With r2SCAN+D4, we obtain for S2O3Cl3 in P-1 an atomic volume of 21 Å3/atom. Calculations on AgHgSbS3 in Cmc2_1 with DFT-r2SCAN yield an atomic volume of 25 Å3/atom. Calculations on MgIr2 in Fd-3m with DFT-r2SCAN yield an atomic volume of 16 Å3/atom. Measurements on MgIr2 (P63/mmc) find a volume of 16.17 Å³/atom (diffraction). Calculations on La3Mg4Cd4 in R-3m with DFT-r2SCAN yield an atomic volume of 26 Å3/atom. With r2SCAN+rVV10, we obtain for Rb2Mn3Te4 in Ccce an atomic volume of 33 Å3/atom. Calculations on Cs2SrCeCl6 in R-3m with DFT-r2SCAN yield an atomic volume of 37 Å3/atom. With r2SCAN+U, we obtain for RbFe2V2O8 in P-1 an atomic volume of 14 Å3/atom. Calculations on Ti2V3ZnSb3 in P6_3/mcm with DFT-PBE yield an atomic volume of 17 Å3/atom.